DFT results

Formula; Symmetry; Functional; Volume per atom [Å³ per atom]; experimental value
hexagonal Ca1 La2 Ni6; P6/mmm; DFT (r2SCAN); 19; -
hexagonal Ca1 Cu2 Sn1; P63/mmc; DFT (r2SCAN); 21; -
ScRu5Ga6; Immm; DFT (r2SCAN); 14; -
orthorhombic Ga5 U3; Cmcm; DFT (r2SCAN); 21; volume 20.88 Å³/atom (diffraction)
triclinic O14 Pb5 Ti5; P1; r2SCAN+U; 14; -
C10H8N2S; P-1; r2SCAN+rVV10; 10; volume 10.49 Å³/atom (120 K, diffraction)
tetragonal Ag1 Ni2 Sc5; I4/mcm; DFT (r2SCAN); 19; -
triclinic O7 P2 Sn1 Zn1; P-1; DFT (r2SCAN); 14; -